LDA run on WReS2Te2 (P-6m2) finished: near-Fermi-level density of states (DOS, window half-width ≈ 0.2 eV) = 0.398 states/eV per atom
vdW-DF run on NiVO3 (Cmcm) finished: near-Fermi-level density of states (DOS, window half-width ≈ 0.2 eV) = 0.705 states/eV per atom, spin polarisation near the Fermi level = 9.14 %, max. atomic spin moment m_s = 1.396 μB
r2SCAN run on ZrW2TiSi4 (Pm), (001)-plane biaxial strain: +1.5%, cell clamped out of plane finished: near-Fermi-level density of states (DOS, window half-width ≈ 0.2 eV) = 0.623 states/eV per atom
WC run on GeSb2Te4 (R-3m), (0001)-plane biaxial strain: +1%, cell clamped out of plane (remark: doubtful) finished: near-Fermi-level density of states (DOS, window half-width ≈ 0.2 eV) = 0.341 states/eV per atom
PBE run on Na4CdTl3 (P-4m2), (100)-plane biaxial strain: -3%, cell clamped out of plane finished: near-Fermi-level density of states (DOS, window half-width ≈ 0.2 eV) = 0.261 states/eV per atom, strain energy per atom = 8.069 meV atom⁻¹, mean biaxial stress (tension positive) = -1.711 GPa
PBEsol run on NbW2Si6 (Fmmm), +2% [001] uniaxial strain, lateral dimensions fixed finished: near-Fermi-level density of states (DOS, window half-width ≈ 0.2 eV) = 0.274 states/eV per atom, strain energy per atom = 7.386 meV atom⁻¹, uniaxial stress (tension positive) = 8.699 GPa
PW91 run on Mn6IrAu (P-6m2) (remark: doubtful) finished: near-Fermi-level density of states (DOS, window half-width ≈ 0.2 eV) = 0.596 states/eV per atom
WC run on Ti4NbN5 (C2/m) finished: near-Fermi-level density of states (DOS, window half-width ≈ 0.2 eV) = 0.429 states/eV per atom
rev-vdW-DF2 run on SnMoSe4 (P-6m2), (0001)-plane biaxial strain: +2.25%, cell clamped out of plane finished: near-Fermi-level density of states (DOS, window half-width ≈ 0.2 eV) = 0.300 states/eV per atom
PBE+D3(BJ) run on 1T-TiSe2 (P-3m1), at 0.5 GPa finished: near-Fermi-level density of states (DOS, window half-width ≈ 0.2 eV) = 0.314 states/eV per atom, mean Fermi speed = 4.279 10⁵ m/s, isotropically averaged Drude plasma energy = 2.901 eV, ab-plane unscreened plasma frequency = 3.180 eV, unscreened plasma frequency along c = 2.240 eV, directionally averaged resistivity–mean free path product = 29.27 10⁻¹⁶ Ω m² [experiment: TiSe2 (P-3m1) at ambient pressure: plasma energy 0.992 eV (single crystal, in the basal plane, 300 K, Drude-Lorentz fit to infrared reflectance)]
PBE+D3(BJ) run on PtTe (R-3m) finished: near-Fermi-level density of states (DOS, window half-width ≈ 0.2 eV) = 0.487 states/eV per atom, mean Fermi speed = 8.034 10⁵ m/s
SCAN run on TiIrCo2Si4 (Pm) finished: near-Fermi-level density of states (DOS, window half-width ≈ 0.2 eV) = 0.656 states/eV per atom
PBEsol+D3(BJ) run on CsCl-type AgMg, keeping the AgCd lattice finished: near-Fermi-level density of states (DOS, window half-width ≈ 0.2 eV) = 0.282 states/eV per atom, mean Fermi speed = 12.90 10⁵ m/s, Hill shear modulus = 32.77 GPa, aggregate Young's modulus Y (VRH) = 85.21 GPa, elastic stiffness coefficient c11 = 88.54 GPa, elastic stiffness coefficient c12 = 62.22 GPa [experiment: unstrained AgMg (B2, Pm-3m): C11 84 GPa (single crystal, 298 K), C12 56 GPa (single crystal, 298 K)]
rVV10 run on PtSeTe (P3m1), under 2 GPa pressure finished: near-Fermi-level density of states (DOS, window half-width ≈ 0.2 eV) = 0.351 states/eV per atom, mean Fermi speed = 5.045 10⁵ m/s
BLYP run on NiAs-type CrTe (P63/mmc) finished: near-Fermi-level density of states (DOS, window half-width ≈ 0.2 eV) = 0.737 states/eV per atom, spin polarisation near the Fermi level = 36.01 %, max. atomic spin moment m_s = 3.208 μB [experiment: ordered moment 2.45 μB (NiAs type, for Cr)]
LDA run on Cu3In (P-3m1), under 2 GPa pressure finished: near-Fermi-level density of states (DOS, window half-width ≈ 0.2 eV) = 0.304 states/eV per atom, mean Fermi speed = 8.474 10⁵ m/s